With PBE, we obtain for MoTiN₂ (No. 187) (pressurized to 3 GPa) a cell parameter a of 2.859 Å, a c of 5.566 Å, a density of 7.243 g/cm³, a ⟨dNN⟩ of 2.150 Å, a shortest bond length from Mo to its first coordination sphere of 2.141 Å and a maximum first-shell Mo–neighbour separation r_max of 2.141 Å. Calculations on CsRbSn2I6 (P4/mmm) with mBJ yield an electron band mass of 0.10 mₑ. Calculations on lithium nitride (Li₃N) (No. 191) ((0001)-plane biaxial strain: +2%, cell clamped out of plane) with HSE06 yield a calculated direct band gap of 2.120 eV. With PBEsol, we obtain for ordered Mg₀.₅Zn₀.₅Se (No. 186) ((0001)-plane biaxial strain: +3.6%) (remark: without LO-TO splitting) a top zone-centre optical mode of 306 cm-1. With HSE06@PBE, we obtain for InGaAlN3 (P3m1) (-1.5% biaxial strain in the (11-20) plane) a calculated direct band gap of 3.060 eV. With LDA, we obtain for bronze-phase titanium dioxide a volume per atom of 11.5 Å³ per atom. Experimentally, TiO2 (P42/mnm) has a volume of 10.41 Å³/atom (diffraction). Calculations on In₂Cd₃GeO₈ (No. 8) ((001)-plane biaxial strain: -1.5%) with PBEsol yield a volume per atom of 13.4 Å³ per atom. With r2SCAN, we obtain for InAlN2 (P3m1) a density of 5.450 g/cm³, a ⟨dNN⟩ of 1.951 Å, a cell parameter a of 3.309 Å, a c of 5.457 Å and a mean bond length between the N site and its 4 nearest neighbours of 2.037 Å. Calculations on AlY₂ScN₄ (No. 111) with PBE yield an electron band mass of 0.35 mₑ. With PBEsol, we obtain for NbTaAg₂O₆ (No. 146) ((0001)-plane biaxial strain: +3%) (remark: doubtful) an electron band mass of 0.84 mₑ. With SevenNet-0 (machine-learned potential), we obtain for Ni₂CoFe (No. 25) a shear modulus (VRH average) of 47.86 GPa, an aggregate Young's modulus Y (VRH) of 129.6 GPa, a ν_VRH of 0.354, a polycrystalline longitudinal elastic wave velocity vl of 4.931 km s⁻¹, a polycrystalline transverse sound velocity of 2.341 km s⁻¹ and a Debye temperature from elastic constants of 352.2 K. With WC, we obtain for NiMo (P-6m2) (remark: without LO-TO splitting) a top zone-centre optical mode of 268 cm-1. With PBEsol, we obtain for NbZr₃N₄ (No. 65) (shear strain of +2.25% between the [001] and [010] directions) a lowest zone-center optical phonon frequency (negative if imaginary) of 138.3 cm-1. With optB88-vdW, we obtain for Nb₃Ti₂N₅ (No. 12) a density of states within about 0.2 eV of the Fermi energy of 0.431 states/eV per atom. Calculations on SnGe6Pb (Pm) with PBE yield a mean bond length between the Pb site and its 4 nearest neighbours of 2.707 Å. With PW91, we obtain for Al₅Ta₃ (No. 47) a density of states within about 0.2 eV of the Fermi energy of 0.508 states/eV per atom. Calculations on Pd₃Pt₃GeSi₂ (No. 38) ((001)-plane biaxial strain: +2.4%) with PBEsol yield a calculated band gap Eg of 0.00 eV. With LDA, we obtain for MgLi₆Cl₈ (No. 225) ((110)-plane biaxial strain: -2.25%, cell clamped out of plane) a ⟨dNN⟩ of 2.438 Å, a shortest bond length from Mg to its first coordination sphere of 2.432 Å and a maximum first-shell Mg–neighbour separation r_max of 2.439 Å. Calculations on Hf₂SrBaO₆ (No. 123) ((110)-plane biaxial strain: -1.6%) with RPBE (remark: doubtful) yield a hole eff. mass (directional harmonic avg.) of 1.281 mₑ. Calculations on Ti6CN5 (P2/m) (+2.4% biaxial strain in the (001) plane, other dimensions held) with PBEsol yield a ⟨dNN⟩ of 2.134 Å, a shortest bond length from N to its first coordination sphere of 2.131 Å and a maximum first-shell N–neighbour separation r_max of 2.169 Å. With PBEsol, we obtain for MoNb₂TiN₄ (No. 164) a density of states within about 0.2 eV of the Fermi energy of 0.409 states/eV per atom. Calculations on ordered Hf₀.₂₅Ti₀.₇₅Si (No. 11) with PBE yield a cell parameter a of 6.648 Å, a unit-cell parameter b of 3.684 Å, a c of 10.17 Å, a density of 5.791 g/cm³, a ⟨dNN⟩ of 2.511 Å and a β angle of the conventional unit cell of 90.52 deg. With SevenNet-l3i5 (machine-learned potential), we obtain for TaSi2 (I4/mmm) (remark: without LO-TO splitting) a top zone-centre optical mode of 432 cm-1. Calculations on ReMoSe₄ (No. 187) with LDA (VWN) yield a density of states within about 0.2 eV of the Fermi energy of 0.554 states/eV per atom. With r2SCAN, we obtain for ScInAl2As4 (P4/mmm) a volume per atom of 20.2 Å³ per atom. Calculations on CdHg₂AgY₄ (No. 166) with r²SCAN+SOC yield a density of states within about 0.2 eV of the Fermi energy of 0.606 states/eV per atom. Calculations on Al₃PAs₂ (No. 119) (+1.2% uniaxial deformation along [001]) with PET-OMat-S (machine-learned potential) yield a volume per atom of 22.7 Å³ per atom. Calculations on Mo6PtAl (Pm-3) with PET-OMat-S (machine-learned potential) yield a lowest zone-center optical phonon frequency (negative if imaginary) of 103.3 cm-1. Calculations on MgBrI (P3m1) (+0.8% uniaxial strain along [11-20]) with PET-MAD-S 1.6+D3(BJ) (machine-learned potential) yield a volume per atom of 30.2 Å³ per atom. Calculations on Ni₂RbF₅ (No. 74) with PBE+U yield a heat of formation of -2.41 eV/atom. Calculations on lanthanum titanium trioxide (LaTiO₃) (No. 156) (keeping the LaLuO₃ lattice) with PBE yield a net magnetization of 0.20 μB per atom. When unstrained LaTiO3 (phase not stated) is measured, the saturation moment per atom is 0.0014 μB (4.2 K, weak ferromagnet). Calculations on GeSiN2O (Cm) (-1.5% uniaxial strain along [010]) with CHGNet 0.3.0+D3(BJ) (machine-learned potential) yield a volume per atom of 12.5 Å³ per atom.